{"compound": "zirconium selenide ZrSe₂", "space_group": "Pca2₁, #29", "system": "(100) surface plane, 13.3 Å thick film", "method": "r²SCAN", "conduction band minimum below the vacuum level [eV]": 3.2, "experiment": "ZrSe2 (P-3m1): electron affinity 5.02 eV ((001) face, photoemission threshold minus known band gap)"}
{"compound": "HfTeSe4", "space_group": "C2/m", "system": "sheet, 2 layers", "method": "LDA", "conduction band minimum below the vacuum level [eV]": 4.9}
{"compound": "tetragonal H₄NI", "system": "free-standing 2D crystal, 2 ML", "method": "HISS", "conduction band minimum below the vacuum level [eV]": 2.3}
{"compound": "gallium aluminum antimonide GaAlSb₂", "space_group": "Pmn2₁, #31", "system": "(100) surface plane, 13.0 Å thick film", "method": "rev-vdW-DF2", "conduction band minimum below the vacuum level [eV]": 4.1}
{"compound": "YNaSSe", "space_group": "R3m, #160", "system": "(112̄0) surface plane, 4.0 Å thick film", "method": "HSE", "conduction band minimum below the vacuum level [eV]": 2.4}
{"compound": "Li3LaAs2", "space_group": "P-3m1", "system": "(10-10) surface, 14.9 Å film", "method": "r²SCAN", "conduction band minimum below the vacuum level [eV]": 3.4}
{"compound": "magnesium hafnium oxide MgHfO₃", "space_group": "R3̄, #148", "system": "(101̄1) surface plane, 17.5 Å thick film", "method": "GGA-PBEsol", "conduction band minimum below the vacuum level [eV]": 2.5}
{"compound": "AgAuAl2O4", "space_group": "P-6m2", "system": "(11-20) surface, 4.3 Å film", "method": "GGA-PBEsol", "conduction band minimum below the vacuum level [eV]": 3.9}
{"compound": "calcium cadmium antimonide Ca₂CdSb₂", "space_group": "Pnma, #62", "system": "(010) surface plane, 9.2 Å thick film", "method": "HISS+SOC", "conduction band minimum below the vacuum level [eV]": 3.2}
{"compound": "ZnBaOS", "space_group": "P3m1, #156", "system": "(112̄0) surface plane, 6.0 Å thick film", "method": "GGA-PBEsol", "conduction band minimum below the vacuum level [eV]": 2.0}
{"compound": "GeHfO₃", "space_group": "R3m, #160", "system": "(112̄0) surface plane, 11.5 Å thick film", "method": "r²SCAN", "conduction band minimum below the vacuum level [eV]": 2.6}
{"compound": "Sn₄SeTe₃", "space_group": "P2/c, #13", "system": "(110) surface plane, 11.1 Å thick film", "method": "optB88-vdW", "conduction band minimum below the vacuum level [eV]": 3.7}